When epsilon-InSe (P-6m2) (+1.2% biaxial strain in the (0001) plane) is calculated with HSE06+D3(BJ), the calculated smallest direct gap is 0.916 eV. As measured, unstrained InSe (P-6m2) has a band gap of 1.31 eV (4 K, near-band-edge photoluminescence peak).

When Ca2MgSe3 (Immm) is calculated with revM06, the calculated smallest direct gap is 5.021 eV and the median energy of the optical transitions is 8.255 eV.